First-principles data

[AM05] CoGe (cobalt monogermanide) (#221), (110) surface plane, 8.2 Å thick layer (remark: doubtful: it includes the strain energy of another functional's geometry): surface formation energy = 0.88 J/m2
[WC] beta-indium monoselenide: theoretical energy gap = 0.31 eV [experiment: band gap = 1.28 eV]
[PBE] Co2B (dicobalt boride) (#140), chlorine atom occupying a boron lattice site, sublattice concentration 1/8: density of states N(E) averaged over approximately E_F ± 0.4 eV = 1.051 states/eV per atom, spin polarisation near the Fermi level = -54.46 %, total magnetization of the cell = 15.94 Bohr magnetons, largest local magnetic moment (spin contribution) = 1.056 Bohr magnetons
[PBE] ZrTiGe2 (#187): density of states N(E) averaged over approximately E_F ± 0.2 eV = 0.229 states/eV per atom, average Fermi velocity = 3.736 10⁵ m/s